DFT results

YScInN3 (Imm2), +5.4% shear strain between [001] and [100] | GGA-PBEsol | total (electronic + ionic) dielectric constant 52.2
tetragonal zirconium dioxide, (001)-plane biaxial strain: -1.5%, cell clamped out of plane | GGA-PBEsol | total (electronic + ionic) dielectric constant 36.0 [experiment: unstrained ZrO2 (tetragonal, P42/nmc): static permittivity = 26 (ceramic, 298 K, at 100 kHz)]
wurtzite aluminum antimonide, -1.2% (0001) biaxial strain | GGA-PBE (remark: doubtful) | total (electronic + ionic) dielectric constant 12.9 [experiment: unstrained AlSb (F-43m): static permittivity = 12.04]
rutile germania (P42/mnm, no. 136), +1% (100) biaxial strain | GGA-PBE (remark: doubtful) | total (electronic + ionic) dielectric constant 15.6 [experiment: unstrained GeO2 (P42/mnm): static permittivity = 14.5 (single crystal, in the basal plane, infrared reflectance)]
3R-ScCuO2, +2.25% shear, axes [11-20] and [1-100] | r2SCAN+D3(BJ) | total (electronic + ionic) dielectric constant 12.3
willemite-II Si3N4 (I-43d), +2% biaxial strain in the (001) plane | GGA-PBEsol | total (electronic + ionic) dielectric constant 9.6 [experiment: unstrained Si3N4 (amorphous): static permittivity = 7 (low-frequency)]
NiAs-type barium oxide (P63/mmc, no. 194) | r²SCAN | total (electronic + ionic) dielectric constant 23.4 [experiment: BaO (rocksalt, Fm-3m): static permittivity = 34]
BaCa2S3 (P-3m1, no. 164) | GGA-PBEsol | total (electronic + ionic) dielectric constant 13.1
CsBa2PI2 (P-6m2, no. 187) | DFT-LDA (remark: doubtful: differences from other cells or methods may come from unequal k-meshes, smearings or other settings) | total (electronic + ionic) dielectric constant 10.6
ordered Cs0.5Rb0.5I (P-3m1, no. 164) | GGA-PBE | total (electronic + ionic) dielectric constant 6.0
HfO2 (Pca21), +3% biaxial strain in the (001) plane | GGA-PBEsol | total (electronic + ionic) dielectric constant 25.4 [experiment: HfO2 (orthorhombic ferroelectric, Pca21): static permittivity = 30 (approximate value, polycrystalline film)]
NaInF4 (R-3m, no. 166) | GGA-PBEsol | total (electronic + ionic) dielectric constant 8.5
delafossite CuAlO2 (R-3m) | GGA-PBE | total (electronic + ionic) dielectric constant 9.6 [experiment: static permittivity = 9.3 (single crystal, in the basal plane, infrared reflectance and fringe fit)]
zinc-blende cadmium telluride, at 4 GPa | GGA-PBEsol (remark: doubtful) | total (electronic + ionic) dielectric constant 10.9 [experiment: CdTe (zincblende, F-43m) at ambient pressure: static permittivity = 10.2 (300 K)]
tetragonal CsAuCl3 perovskite, ε_[001] = +0.8%, uniaxial | GGA-PBEsol (remark: doubtful) | total (electronic + ionic) dielectric constant 18.3
KO3Br (R3m, no. 160) | GGA-PBE | total (electronic + ionic) dielectric constant 6.7 [experiment: static permittivity = 7.3 (295 K, dielectric measurement at 2 MHz)]
B1 cesium chloride, at 3 GPa | GGA-PBEsol | total (electronic + ionic) dielectric constant 4.9 [experiment: CsCl (Pm-3m) at ambient pressure: static permittivity = 7.2 (table mostly at 300 K)]
ordered AlSe0.5S0.5 (R3m, no. 160) | PBE+D3(BJ) | total (electronic + ionic) dielectric constant 8.3
ordered Ge0.75Si0.25O2 (C2/m, no. 12) | GGA-PBE | total (electronic + ionic) dielectric constant 14.6
CdGa2S4 (cadmium thiogallate) (Fd-3m, no. 227), with the lattice vectors of CdAl2S4 | GGA-PBEsol | total (electronic + ionic) dielectric constant 14.0 [experiment: unstrained CdGa2S4 (I-4): static permittivity = 12.3 (in the basal plane, 300 K)]
InAlO3 (R32) | GGA-PBEsol | total (electronic + ionic) dielectric constant 13.1
stannite-type CuZn2GaS4, under uniaxial strain of +2% in the [001] direction, other dimensions fixed | GGA-PBEsol (remark: doubtful) | total (electronic + ionic) dielectric constant 10.2
ordered AlP0.5As0.5 (F-43m, no. 216) | r²SCAN | total (electronic + ionic) dielectric constant 9.8
PbFCl-type lanthanum oxychloride, +3% (100) biaxial strain | GGA-PBE | total (electronic + ionic) dielectric constant 20.8 [experiment: LaOCl (P4/nmm): static permittivity = 10.8 (nanostructure, along c)]